Computed values

When elpasolite Cs2LiYCl6 (Fm-3m) is calculated with r2SCAN+rVV10, the bulk modulus is 26 GPa.
When MgGa2Se2S2 (R-3m) is calculated with HSE06 hybrid DFT, the calculated bandgap energy is 2.38 eV.
When chalcopyrite magnesium silicon diphosphide (I-42d) is calculated with r2SCAN meta-GGA, the ε_∞ (r2SCAN) is 7.71. In experiments on it, the electronic permittivity is 7.622 (single crystal, along c, ellipsometry).
We ran derived from G₀W₀@HSE06 on PtSi3P2 (P1) and found that its E_g(G0W0) − E_g(HSE06) is 0.17 eV.
We ran r2SCAN meta-GGA on HfTa2N (P4/nmm) and found that its magnetic moment per atom is 0.00 μB/atom.
We ran PBEsol+DMFT at 600 K with a fixed double counting on La2Rh5B4 (Fmmm) and found that its magnetic-ion PDOS normalized to the total DOS at the poorer DMFT gap edge (0 when the gap is absent or determined by a wide band) is 0.00 %.
We ran the RPA on formation and cohesion (on r2SCAN's orbitals) on xenotime-type scandium orthoarsenate and found that its E_coh (RPA) is 5.32 eV/atom.
We ran r2SCAN+U on Na2MoF6 (P-31m) (remark: the magnetic order is undecided) and found that its largest atomic magnetic moment is 1.13 μ_B, its magnetization is 0.19 T and its energy advantage of parallel spin alignment over the best alternative arrangement is 0.0 meV per magnetic atom.
We ran r2SCAN meta-GGA on lithium hexafluoroplumbate(IV) (P-31m) and found that its volume is 11.2 Å3/atom.
When Zr2V2C3 (C2/m) (temperature: 300) is calculated with Boltzmann equation in PET-MAD, on a structure that the potential relaxed and DFT didn't (remark: without scattering by electrons; metallic, and in good metals electrons carry most of the heat; the lattice part leaves out scattering by electrons, so may be too high), the lattice contribution to the thermal conductivity along b at room temperature (Boltzmann transport, ML interatomic potential) is 36.52 W m-1 K-1 and the lattice thermal conductivity along the c axis at room temperature (BTE, MLIP) is 21.22 W m-1 K-1.
We ran r2SCAN meta-GGA on the (10-1) face of TiTa5C3 (C2/m) and found that its work function φ is 3.68 eV.
We ran r2SCAN meta-GGA on the (100) surface of Cu2CdGeTe3Se (Cm) (remark: may be polar) and found that its specific surface energy is 0.40 J/m^2.